With r2SCAN+rVV10, we obtain for Zn4Sb2Te3 (P21212) a K<sub>0</sub> of 49 GPa.

Calculations on V<sub>3</sub>GeC<sub>2</sub> (P6<sub>3</sub>/mmc) with r2SCAN yield a K<sub>0</sub> of 201 GPa.

With r2SCAN, we obtain for CaHf6TiCo6PtSb7As (R3m) a K<sub>0</sub> of 126 GPa.

With r2SCAN, we obtain for NaCdSb (Pbca) a K<sub>0</sub> of 38 GPa.

With r2SCAN, we obtain for SrLaTiN3 (C2/c) a K<sub>0</sub> of 100 GPa.

Calculations on NbSe<sub>2</sub> (R-3m) with r2SCAN+D4 yield a K<sub>0</sub> of 37 GPa. When NbSe2 (P63/mmc) is measured, the bulk modulus is 41 GPa.

Calculations on Si2Te3 (C2/m) with r2SCAN yield a K<sub>0</sub> of 9 GPa.

Calculations on La<sub>3</sub>YCr<sub>4</sub>O<sub>16</sub> (P1) with r2SCAN+U yield a K<sub>0</sub> of 118 GPa.

With PBEsol, we obtain for Y2PtO5 (C2/m) a K<sub>0</sub> of 147 GPa.

Calculations on In<sub>2</sub>S<sub>3</sub> (P3<sub>1</sub>12) with r2SCAN yield a K<sub>0</sub> of 49 GPa. As measured, In2S3 (I41/amd) has a bulk modulus of 63 GPa (powder, high-pressure X-ray diffraction).

With r2SCAN, we obtain for ZrAl<sub>3</sub>C<sub>3</sub> (P6<sub>3</sub>/mmc) a K<sub>0</sub> of 193 GPa.

With r2SCAN+rVV10, we obtain for monoclinic GaTe (C2/m) a K<sub>0</sub> of 24 GPa. Measurements on GaTe (C2/m) find a bulk modulus of 36.1 GPa (high-pressure diffraction).